Calculated properties

Within r²SCAN, cubic TaCoGe (No. 216) is found to have a density of 11.43 g cm⁻³ and an atomization energy per atom of 5.99 eV per atom. monoclinic Cs6PtSeI2 (No. 11) was studied in r2SCAN+rVV10, where its cell volume per atom equals 46.8 Å^3/atom. Within PBE, orthorhombic BaU2Te6 (No. 38) is found to have a density of 7.38 g cm⁻³, an energy relative to the most stable decomposition products of 20 meV per atom, an atomization energy per atom of 4.06 eV per atom and a DOS at the Fermi level of 0.93 per eV per atom. Within r²SCAN, cubic ZrFeCo2 (No. 225) is found to have a magnetic moment of 1.45 μB/atom. Ni2CoAlS4 (Cm) was studied in r²SCAN, where its E_form equals -0.68 eV per atom. Within r2SCAN+U, triclinic MgNi2O5 (No. 2) is found to have an E_form of -1.29 eV per atom. Tl2AlF5 (P4/mmm) was studied in DD-r2SCANH with spin-orbit coupling, where its excess of the smallest direct bandgap over the fundamental bandgap at the DD-r2SCANH level equals 0.14 eV. Experimentally, ZnCr2Se4 (spinel, Fd-3m) has an optical gap of 1.3 eV (298 K). ZnCr2Se4 (P63mc) was studied in r²SCAN, where its calculated bandgap energy equals 0.60 eV. Within PBE, orthorhombic TiCuSi (No. 62) is found to have an E_form of -0.55 eV per atom. Within r2SCAN+rVV10, orthorhombic TlTaS3 (No. 62) is found to have an E_form of -0.91 eV per atom. In the lab, Ba2ZnAs2 (Ibam) shows a volume of 30.14 Å³/atom (200 K, diffraction). Within HSE06, orthorhombic Ba2ZnAs2 (No. 72) is found to have a cell volume per atom of 30.8 Å^3/atom. Within r²SCAN, orthorhombic LuRhSe3 (No. 62) is found to have a cell volume per atom of 20.4 Å^3/atom. Within r²SCAN, monoclinic Cu4Mn3O8 (No. 10) is found to have an E_form of -1.40 eV per atom. rhombohedral BaIn2As2 (No. 166) was studied in PBE, where its cell volume per atom equals 31.1 Å^3/atom. Within r²SCAN, orthorhombic MnVO3 (No. 63) is found to have a density of 4.93 g cm⁻³, an energy relative to the most stable decomposition products of 99 meV per atom, an atomization energy per atom of 5.59 eV per atom and a DOS at the Fermi level of 0.23 per eV per atom. monoclinic RaMnO2 (No. 14) was studied in r2SCAN+U, where its magnetic moment equals 0.00 μB/atom. Gd2ZnSeS3 (Pc) was studied in PBE, where its cell volume per atom equals 22.9 Å^3/atom. tetragonal Lu2Pt2Sn (No. 136) was studied in r²SCAN, where its cell volume per atom equals 20.8 Å^3/atom. Within r2SCAN+D4, orthorhombic AgHgOI (No. 24) is found to have an E_form of -0.26 eV per atom. When Li2TiTeO6 (Pnn2) is measured, the band gap is 3.67 eV. Li2TiTeO6 (Pnn2) was studied in HSE06, where its calculated lowest direct bandgap equals 4.23 eV. Within r²SCAN, monoclinic CuMnF4 (No. 14) is found to have a cell volume per atom of 11.2 Å^3/atom. Within r²SCAN, U2NiC3 (P4/nmm) is found to have a density of 12.41 g cm⁻³, an energy relative to the most stable decomposition products of 54 meV per atom, an atomization energy per atom of 6.61 eV per atom and a DOS at the Fermi level of 0.62 per eV per atom. As measured, KCN (cubic, Fm-3m) has a density of 1.55 g/cm³ (298 K). KCN (Pmmn) was studied in r²SCAN, where its density equals 1.60 g cm⁻³ and its atomization energy per atom equals 4.79 eV per atom. hexagonal MgRh6As4 (No. 187) was studied in PBE, where its bulk modulus B0 equals 175 GPa. Within r2SCAN+U, monoclinic CuVF8 (No. 13) (remark: the magnetic order is undecided) is found to have a magnetic moment of 0.20 μB/atom. Within PBE, monoclinic Na3AlCr2O6 (No. 8) is found to have a density of 3.97 g cm⁻³, an energy relative to the most stable decomposition products of 59 meV per atom and an atomization energy per atom of 4.87 eV per atom. Within r²SCAN, trigonal TiV2MoC4 (No. 156) is found to have a cell volume per atom of 9.5 Å^3/atom. Within r²SCAN, orthorhombic Eu2BN2Br (No. 58) is found to have an E_form of -1.53 eV per atom. Experimentally, Mn2TeO6 (trirutile, P42/mnm) has a density of 5.69 g/cm³ (powder, 293 K, pycnometry). orthorhombic Mn2TeO6 (No. 31) was studied in PBE, where its density equals 4.83 g cm⁻³, its energy relative to the most stable decomposition products equals 170 meV per atom and its atomization energy per atom equals 4.50 eV per atom. rhombohedral Ba2ThP2 (No. 166) was studied in r2SCAN+rVV10, where its cell volume per atom equals 36.7 Å^3/atom. tetragonal MnPt (No. 123) was studied in PBE, where its magnetic moment equals 0.00 μB/atom. rhombohedral Li5MgZnN3 (No. 160) was studied in HSE06, where its calculated bandgap energy equals 2.44 eV.